Calculated properties

NbP<sub>2</sub>Ta (space group #187) was studied in DFT (PBEsol), where its average DOS within approximately ±0.2 eV of the Fermi level equals 0.592 states/eV per atom, its mean Fermi velocity ⟨v<sub>F</sub>⟩ equals 3.536 10⁵ m/s, its G<sub>H</sub> equals 65.91 GPa, its VRH-averaged elastic modulus E equals 177.5 GPa, its elastic stiffness c11 equals 254.4 GPa and its elastic stiffness c12 equals 142.2 GPa.
trigonal Se (space group #154) (+1% [0001] uniaxial strain) was studied in MACE-MPA-0+D3(BJ) (machine-learned potential) (remark: doubtful: it relaxed to a cell whose proportions differ from the given one's by over 8%), where its average volume per atom equals 29 Å3/atom. Experiment gives unstrained Se (P3221) a volume of 27.10 Å³/atom (diffraction).
Within SevenNet-l3i5 (machine-learned potential), Ba<sub>2</sub>ClP (space group #166) (biaxially strained by -1.5% in the (10-10) plane) is found to have a strain energy per atom of 3.189 meV/atom and an average in-plane stress (tensile positive) of -0.967 GPa.
rhombohedral perovskite Br<sub>3</sub>CsGe (biaxially strained by +2% in the (0001) plane) was studied in DFT (PBE) (remark: doubtful), where its ε<sub>∞</sub> (isotropic average) equals 3.959 and its directionally averaged long-wavelength refractive index equals 1.990.
Within SevenNet-0 (machine-learned potential), TlInZr2O6 (space group Amm2) (remark: without LO-TO splitting) is found to have a maximum zone-center phonon frequency (no LO-TO splitting) of 765 1/cm.
Within PBE+D3(BJ), VNbS4 (space group P-6m2) is found to have an average DOS within approximately ±0.2 eV of the Fermi level of 0.626 states/eV per atom, a spin polarisation of the electronic states near the Fermi level of -19.51 % and a largest atomic spin magnetic moment of 0.812 μB.
Within SCAN, Ge<sub>2</sub>NbTa (space group #123) (remark: doubtful: it includes the strain energy of another functional's geometry) is found to have a ΔH<sub>f</sub> of 0.0 eV per atom.
ZnZrF6 (space group Fm-3m) was studied in PBE+U, where its bulk elastic modulus equals 90 GPa.
Al<sub>3</sub>O<sub>8</sub>ScZn<sub>2</sub> (space group #8) (at the lattice parameters of Zn<sub>2</sub>GaAl<sub>3</sub>O<sub>8</sub>) was studied in DFT-LDA, where its CBM effective mass equals 0.36 m0.
MgCuZn2O4 (magnesium copper zinc oxide) (space group Cm, monoclinic) was studied in MACE-MPA-0 (machine-learned potential), where its ΔH<sub>f</sub> equals -1.6 eV per atom.
Within DFT (PBEsol), a sheet of Ge2SSe is found to have a cell parameter a of 3.851 Å, a lattice parameter b of 4.037 Å, a mean nearest-neighbour distance of 2.443 Å and an out-of-plane distance between the outermost atoms of 2.492 Å.
WMo5 (space group C2/m) (+3% biaxial strain in the (100) plane) was studied in EAM (force field), where its average volume per atom equals 16 Å3/atom.
wurtzite ZnO (space group P63mc) (+4.5% shear strain between [11-20] and [0001]) was studied in DFT-LDA, where its mean nearest-neighbour distance equals 1.950 Å, its shortest center-to-vertex distance in the Zn coordination polyhedron equals 1.950 Å and its largest Zn–ligand distance in the first coordination shell equals 1.957 Å.
Within DFT-LDA, rock-salt CdTe (space group #225) (-2.25% [110] uniaxial strain) is found to have an average DOS within approximately ±0.2 eV of the Fermi level of 0.463 states/eV per atom and a mean Fermi velocity ⟨v<sub>F</sub>⟩ of 5.741 10⁵ m/s.
Within DFT (r2SCAN), a 2D sheet of In<sub>2</sub>Te<sub>3</sub> is found to have a ΔH<sub>f</sub> of -0.3 eV per atom.
GeC2O6 (space group C222) was studied in DFT (PBEsol), where its average volume per atom equals 10 Å3/atom.
Zn4HgTe5 (space group Imm2) was studied in DFT (PBE), where its calculated E<sub>gap</sub> equals 0.5 eV.
Within DFT (PBEsol), orthorhombic MgGeN2 (space group Pna21) (+3% biaxial strain in the (001) plane) is found to have an average volume per atom of 12 Å3/atom.
Within DFT (PBEsol), Li2ZrN2 (space group P-3m1) is found to have a bulk elastic modulus of 141 GPa.
Within rev-vdW-DF2, tetragonal BiOBr (space group P4/nmm) (+0.75% uniaxial strain along [100]) (remark: without LO-TO splitting) is found to have a maximum zone-center phonon frequency (no LO-TO splitting) of 448 1/cm.
Within DFT (r2SCAN), Al<sub>2</sub>LiPd (space group #225) is found to have an average DOS within approximately ±0.2 eV of the Fermi level of 0.213 states/eV per atom and a mean Fermi velocity ⟨v<sub>F</sub>⟩ of 11.23 10⁵ m/s.
TaReTe4 (space group P-6m2) (at 4 GPa) was studied in rev-vdW-DF2, where its average DOS within approximately ±0.2 eV of the Fermi level equals 0.821 states/eV per atom.
A sheet of SnSe (on the lattice of GeSe) was studied in DFT (PBEsol), where its E<sub>vac</sub> − E<sub>VBM</sub> equals 4.1 eV.
B20 AlPt (space group #198) (at a pressure of 12 GPa) was studied in DFT (r2SCAN), where its average volume per atom equals 14 Å3/atom.
Cd<sub>2</sub>STe<sub>6</sub>Zn<sub>5</sub> (space group #160) was studied in SevenNet-0+D3(BJ) (machine-learned potential), where its average volume per atom equals 29 Å3/atom.
Within PBE+D3, In3BP2As2 (space group Pm) (remark: doubtful: it includes the strain energy of another functional's geometry) is found to have a ΔH<sub>f</sub> of 0.0 eV per atom.
MgSSeZn (space group #156) (biaxially strained by -2% in the (0001) plane) was studied in DFT (PBE), where its orientationally averaged effective hole mass (harmonic average) equals 0.433 m0, its strain energy per atom equals 6.606 meV/atom and its average in-plane stress (tensile positive) equals -2.242 GPa.
Within DFT (r2SCAN), In<sub>2</sub>NP (space group #156) is found to have an average volume per atom of 20 Å3/atom.
Within SevenNet-0 (machine-learned potential), α-cristobalite O<sub>2</sub>Si (space group #92) (-0.5% [001] uniaxial strain) is found to have a lowest ω<sub>opt</sub>(Γ) (< 0 if imaginary) of 30.89 1/cm.
GeSi3 (space group Pmc21) (+6.75% shear strain between [001] and [100]) was studied in MS2, where its strain energy per atom equals 15.55 meV/atom and its shear stress equals 3.672 GPa.
Within DFT (PBEsol), Mg<sub>2</sub>O<sub>3</sub>Zn (space group #164) (biaxially strained by -0.5% in the (11-20) plane) is found to have an average volume per atom of 9 Å3/atom.
InO<sub>8</sub>Si<sub>2</sub>V (space group #119) was studied in DFT-LDA, where its average volume per atom equals 10 Å3/atom.